{"formula": "Mn2AlB2 MAB phase", "sg": "Cmmm", "case": "-1.2% biaxial strain in the (100) plane", "xc": "DFT-PBEsol", "lattice constant a [Å]": 2.891, "lattice constant b [Å]": 10.87, "lattice constant c [Å]": 2.764, "density [g/cm³]": 6.062, "mean distance to the nearest neighbour [Å]": 1.985, "shortest distance from Al to its first shell of neighbours [Å]": 2.236, "observed": "Mn2AlB2 (Cmmm): a = 2.923, b = 11.07, c = 2.899 Å (powder X-ray diffraction, on the paper's own axes)"}
{"formula": "monoclinic Na2SbScTe4", "sg": "P2/m, No. 10", "xc": "DFT-PBEsol", "lattice constant a [Å]": 7.466, "lattice constant b [Å]": 4.267, "lattice constant c [Å]": 7.821, "density [g/cm³]": 5.073, "mean distance to the nearest neighbour [Å]": 3.015, "β of the conventional cell [°]": 108.2}
{"formula": "triclinic C2H7N3O2", "sg": "P-1, No. 2", "xc": "HSE06+D3(BJ)", "lowest optical phonon at the zone centre (negative if imaginary) [cm⁻¹]": 66.81}
{"formula": "rhombohedral Ag2Cl6Sn", "sg": "R-3, No. 148", "case": "-3% biaxial strain in the (0001) plane, other dimensions held", "xc": "r²SCAN+D3(BJ)", "mean electron effective mass [electron masses]": 0.55}
{"formula": "tetragonal aluminum sulfide (Al2S3)", "sg": "I41md, No. 109", "case": "on the lattice of Al2Se3", "xc": "WC", "remark": "doubtful", "hole mass (harmonic mean over directions) [m_e]": 1.234}
{"formula": "tetragonal ordered Cd0.2Zn0.8S0.2Se0.8", "sg": "I-4m2, No. 119", "xc": "PET-OMat-S (machine-learned potential)", "lowest optical phonon at the zone centre (negative if imaginary) [cm⁻¹]": 42.00}
{"formula": "β-acetonitrile (C2H3N)", "case": "at 2 GPa", "xc": "HSE06+D3", "lattice constant a [Å]": 5.676, "lattice constant b [Å]": 5.011, "lattice constant c [Å]": 7.420, "density [g/cm³]": 1.292, "mean distance to the nearest neighbour [Å]": 1.111, "shortest distance from N to its first shell of neighbours [Å]": 1.154, "observed": "C2H3N (Cmc21): a = 6.187, b = 5.282, c = 7.887 Å (206 K, diffraction, on the paper's own axes)"}
{"formula": "monoclinic C6H3F3", "sg": "C2/c, No. 15", "xc": "HSE06+D3", "computed band gap [eV]": 5.68}